First-principles data

According to r2SCAN+rVV10, wurtzite AlN with 8.33% B and 8.33% Lu on the cation sublattice (fully relaxed Al40B4Lu4N48 supercell, one special quasi-random structure) has a κ⊥ (static, perpendicular to c, fixed strain) of 8.99 and a static k value along c at fixed strain of 10.52.
At the r2SCAN+rVV10 level, the reaction O-H* + Mo(NtBu)2(NMe2)2 → O-Mo(NtBu)2(NMe2)* + HNMe2 (Mo(NtBu)2(NMe2)2 = bis(tert-butylimido)bis(dimethylamido)molybdenum) at a full inhibitor layer of butylphosphonic acid (bound by BuPO3H2 + OH* → PC4H10O3* + H2O; 3.4 per nm²), less one molecule per cell, on a-SiO2 (4.1 OH/nm²) (in-plane cell area 1.45 nm²) (remark: one patch of a glass that a learned potential made; the slab has a lower form) shows a net Bader charge of the reacting O atom at the TS of -1.59 e, a net Bader charge of the reacting H atom at the TS of 0.46 e, a net Bader charge of the reacting Mo atom at the TS of 2.26 e and a net Bader charge of the reacting N atom at the TS of -1.13 e.
According to PBEsol, CrB-type AlHf (Cmcm) (a < c < b) has an a of 3.216 Å, a cell length b of 10.794 Å and a c lattice constant of 4.262 Å. In experiments on it, a = 3.253, b = 10.822, c = 4.28 Å (on the paper's own axes).
At the RPBE level, the Σ33 (441)[1-10] symmetric tilt grain boundary in rock-salt TiN (remark: not checked against measurements) shows a grain-boundary energy, γGB of 1.996 J/m².